NaGeTe2 (space group P-1), (010) surface by r2SCAN -> surface energy 0.3 J/m2
Bi$_4$Te$_3$S$_3$ (space group R3m) by HSE06 -> computed least direct gap 0.66 eV; vs experimental value: Bi2Te1.5S1.5 (alloy, R-3m): band gap = 0.2 eV (ARPES at 10-80 K)
Si$_3$C (space group P$\bar{4}$m2) by r2SCAN -> shear modulus 96 GPa, Young's modulus 231 GPa
NbMo4 (space group C2/m), (111) surface by r2SCAN -> work function 4.5 eV
Cd2ZnTe2Se (space group Cmc21) by AMSET without the carriers' screening of phonons (r2SCAN's bands fitted to HSE06's, with spin-orbit coupling) -> mobility of electrons at 600 K by AMSET 207 cm²/(V s), peak power factor with electrons at 600 K by AMSET 4.9 μW/(cm K²), Seebeck coefficient with 10¹⁹ electrons per cm³ at 600 K by AMSET -140 μV/K, peak figure of merit with electrons at 600 K for an assumed lattice 0.24, mobility of electrons at 600 K by AMSET along the second-best axis 198 cm²/(V s), rate at which polar phonons scatter electrons in the pure crystal at 600 K 65.3 per ps
CdMn2Cl6 (space group P-31m) by r2SCAN+U+rVV10 (remark: the magnetic order is undecided) -> largest atomic moment 4.51 μB, magnetisation 0.00 T, lead of parallel spins over the best other order 0.0 meV per magnetic atom
(10$\bar{2}$)-oriented Nb$_3$NaO$_8$ surface (space group P2$_1$/c) by r2SCAN -> surface energy 0.9 J/m2
Al$_2$Te$_3$ (space group Cc) by HSE06 -> computed least direct gap 2.26 eV; vs experimental value: Al2Te3 (wurtzite, P63mc): optical gap = 2.2 eV (300 K)
Ag$_7$Pt (space group Fm$\bar{3}$m) by r2SCAN -> volume 17 Å³/atom
Sn$_6$Nb$_6$Tb (space group P6/mmm) by r2SCAN -> energy of formation -0.4 eV/atom
Er$_5$Ge$_3$C (space group P6$_3$/mcm) by r2SCAN -> energy of formation -0.9 eV/atom
GaCdCuS$_3$ (space group C222$_1$) by HSE06 -> net moment 0.0 μB/atom